* trigonal Hg2STe (#156), under biaxial strain of -1% in the (0001) plane: r2SCANh (remark: doubtful: the k-mesh, or the interpolation on it, may be too coarse) calculated band gap 0.27 eV
* trigonal ZrSnS3Se (#156), uniaxial strain ε = -1.5% along [1-100]: HSE06@PBE calculated band gap 1.04 eV
* cubic Ac2ZnGe (#225): LDA calculated band gap 0.00 eV
* trigonal Hg8S5Se3 (#156): PBE+D3(BJ) calculated band gap 0.00 eV
* rhombohedral B5P3As2 (#160), uniaxial strain ε = -3% along [0001]: HSE06 calculated band gap 1.62 eV
* hexagonal LaCl3 (#176): GW (G0W0@PBE) calculated band gap 7.08 eV [experiment: band gap = 7.0 eV]
* hexagonal BN, uniaxial strain ε = -3% along [1-100]: GW (G0W0@PBE) calculated band gap 5.17 eV [experiment: unstrained BN (hexagonal, P63/mmc): band gap = 5.8 eV (298 K)]
* hexagonal Hf3C2 (#194), under 6 GPa: LDA (VWN) calculated band gap 0.00 eV
* Ba4ScSbTa2O12 (P4/mmm), -1% uniaxial strain along [110]: r2SCAN calculated band gap 0.00 eV
* monoclinic In5Al3N8 (#12), C2/m-ordered, unlike-pair fraction 50%: HSE06@PBE (remark: doubtful: the cells may differ in a second way, such as a distortion that only some of them made, so their differences needn't come from the stated change) calculated band gap 2.17 eV
* rosiaite (PbSb2O6), under 6 GPa: PBE calculated band gap 1.85 eV [experiment: PbSb2O6 (P-31m): optical gap = 3.54 eV (taking the edge as indirect, at an unstated temperature, by diffuse reflectance, on a powder)]
* trigonal ZrSiC2 (#156), P3m1-ordered, unlike-pair fraction 12%: HSE06 calculated band gap 1.21 eV
* monoclinic TiWNi2Si4 (#10), under 8 GPa: PBE calculated band gap 0.00 eV
* In2Ga2SSe3 (P3m1), -2% biaxial strain in the (0001) plane: r2SCAN+rVV10 calculated band gap 1.34 eV
* trigonal InGa2Al3N6 (#156), uniaxial strain ε = -2% along [0001]: HSE06@PBE calculated band gap 2.50 eV
* VSnSe4 (P2/m), -4.5% uniaxial strain along [010]: PBE+rVV10L calculated band gap 0.00 eV
* tetragonal MnCoPd3Ni3 (#115), under biaxial strain of -1% in the (001) plane: PBE calculated band gap 0.00 eV
* tetragonal FeCo2MnNi4 (#115): PBE calculated band gap 0.00 eV
* orthorhombic SiGeO4 (#65), lattice parameters set to SiSnO4 values: PBE calculated band gap 0.47 eV
* ScAl3N4 (Pm): GW (G0W0@PBE) calculated band gap 4.72 eV
* rhombohedral CdHgSe2 (#160): rSCAN (remark: doubtful: so small a gap may close between the k-points) calculated band gap 0.07 eV
* Mg2C2O3Se3 (C2), on the lattice of Mg2C2O3S3: PBE0@PBE calculated band gap 4.08 eV
* monoclinic CdMn2ZnTe4 (#8), (001)-plane biaxial strain: +2%, cell clamped out of plane: PBE calculated band gap 0.42 eV
* monoclinic TaCo4Ni3Si4 (#6): PBEsol calculated band gap 0.00 eV